Hf4S5Se3 (Cm), sheet, 1 layer by r2SCAN+D3(BJ) => cleavage energy 0.32 J/m2
SnCu2Ag (Pmmn), (100)-oriented surface, 4.4 Å film by DFT-PBEsol => mean distance to the nearest neighbour 2.665 Å, distance between the film's outermost nuclei 2.559 Å, shortest distance between two atoms 2.638 Å
Al12P9SbAs2 (Cm) by SevenNet-0 (machine-learned potential) => volume 21.8 Å³/atom
In3P2Sb (I-4m2) by DFT-PBEsol => lattice constant a 4.300 Å, lattice constant c 18.20 Å, density 5.210 g/cm³, mean distance to the nearest neighbour 2.603 Å, shortest distance between two atoms 2.571 Å
magnesium metasilicate (MgSiO3) (C2/m) by DFT-PBE => hole mass (harmonic mean over directions) 2.721 m_e, shear modulus (Hill average) 79.36 GPa, Young's modulus (Hill average) 195.0 GPa, Poisson's ratio (Hill average) 0.229, longitudinal speed of sound in a polycrystal 8.366 km/s [experiment: MgSiO3 (Pbca): Poisson's ratio 0.215 (295 K, Voigt-Reuss-Hill average of measured elastic constants); MgSiO3 (perovskite, Pnma): shear modulus 184.2 GPa (298 K, Voigt-Reuss-Hill average), longitudinal speed of sound 11.04 km/s (298 K, Brillouin scattering); MgSiO3 (phase not stated): Young's modulus 90 GPa (ceramic)]
Ti2Ba2S5O (I4/mmm) by DFT-PBEsol => calculated band gap 0.00 eV
beta-manganese monoboride, (001)-oriented surface, 4.1 Å film by DFT-PBEsol (remark: doubtful) => magnetic moment 0.50 μB/atom
Ni2GeSi (P21/m), (010) surface, 6.8 Å film by PW91 (remark: doubtful: it includes the strain energy of another functional's geometry) => surface energy 1.55 J/m2
Al3NAs2 (I-4m2), (100)-oriented surface, 7.5 Å film by DFT-PBE => surface energy 0.58 J/m2
yttrium orthoaluminate (YAlO3) (R-3c), (11-20)-oriented surface, 7.9 Å film by DFT-PBEsol => mean distance to the nearest neighbour 1.928 Å, distance between the film's outermost nuclei 7.130 Å, shortest distance between two atoms 1.821 Å
Ga3Zr (I4/mmm), (100)-oriented surface, 9.7 Å film by DFT (LDA) => density of states within about 0.2 eV of the Fermi level 0.601 states/eV per atom
scacchite (manganese(II) chloride) (R-3m), two-dimensional (2D) nanosheet, 2 layers by DFT (LDA) (remark: not the ground state) => electron affinity 5.11 eV
Ge2N2O (Cmc21) by DFT-PBE => density 4.399 g/cm³, mean distance to the nearest neighbour 1.806 Å, lattice constant a 9.436 Å, lattice constant b 5.843 Å, lattice constant c 5.183 Å, mean distance from Ge to its 4 nearest neighbours 1.832 Å [experiment: a = 9.312, b = 5.755, c = 5.105 Å (diffraction, on the paper's own axes)]
AlBaSi (P-6m2) by DFT-PBEsol => density of states within about 0.4 eV of the Fermi level 0.544 states/eV per atom
palladium (Pd), neutral Pd interstitial (Pd_i), 27-atom cell, from the pure elements by DFT-PBE (remark: doubtful) => formation energy 5.77 eV
zinc metasilicate (ZnSiO3) (C2/m), (100)-oriented surface, 11.8 Å film by DFT (LDA) => surface energy 2.05 J/m2
BiSb5Se6Te3, two-dimensional (2D) nanosheet by MACE-MPA-0 (machine-learned potential) => formation energy -0.23 eV/atom
InAlSSe, sheet by DFT-r2SCAN => lattice constant a 3.811 Å, mean distance to the nearest neighbour 2.489 Å, height between the outermost atoms 5.003 Å, mean distance from Al to its 4 nearest neighbours 2.519 Å
CsCl-type CsBr (Pm-3m) by DFT-PBEsol => lattice constant a 4.246 Å [experiment: a = 4.29 Å (CsCl type)]
m-hafnium oxide, (010)-oriented surface, 10.3 Å film by DFT-PBE => electron affinity 1.84 eV [experiment: HfO2 (phase not stated): electron affinity 2.7 eV]
orthorhombic manganese phosphide by DFT-r2SCAN => magnetic moment 0.81 μB/atom [experiment: saturation moment per atom 0.65 μB (single crystal, 0 K)]
ordered Zr0.75Ti0.25Se2 (Pmm2) by PBE+D3(BJ) => formation energy -1.14 eV/atom
In3GaSe4 (P3m1), Br substituting for Se (site 1 of 4), 1 in 16 by PET-OMat-S+D3(BJ) (machine-learned potential) => substitution energy -0.02 eV
α-Si3N4 (P31c), Ga substituting for Si (site 2 of 2), 1 in 12 by DFT-PBE (remark: doubtful) => net spin moment of the cell 0.499 μB, largest spin moment on one atom 0.081 μB
PtSnSe2S2, two-dimensional (2D) nanosheet by rev-vdW-DF2 => ionization potential 5.71 eV
Al2Cu3Ni3 (R-3m), (11-20)-oriented surface, 6.1 Å film by DFT-PBE => work function 4.80 eV
CoMnP (Pnma), (010)-oriented surface, 6.8 Å film by DFT-PBEsol => density of states within about 0.2 eV of the Fermi level 0.666 states/eV per atom, spin polarisation near the Fermi level -15.02 %, largest spin moment on one atom 3.003 μB
magnesium silicon nitride (MgSiN2) (R3m), (11-20)-oriented surface, 7.7 Å film by DFT-PBEsol => calculated band gap 1.55 eV [experiment: bulk MgSiN2 (Pna21): band gap 5.6 eV (X-ray emission and absorption)]
monoclinic cobalt monogermanide, (100)-oriented surface, 11.4 Å film by DFT-PBE => density of states within about 0.2 eV of the Fermi level 0.716 states/eV per atom
C49-titanium disilicide, neutral interstitial H (H_i), 30-atom cell by DFT-PBEsol => density of states within about 0.4 eV of the Fermi level 0.301 states/eV per atom
calcium diantimonide (CaSb2) (P21/m), Pb at the Sb position (Pb_Sb) (6-fold site), 1 in 16 by optB86b-vdW => density of states within about 0.4 eV of the Fermi level 0.307 states/eV per atom
ordered Mg0.5Zn0.5O (I41/amd) by PBE0@PBE => calculated band gap 4.21 eV [experiment: Mg0.5Zn0.5O (alloy, P63mc): band gap 4.5 eV (film)]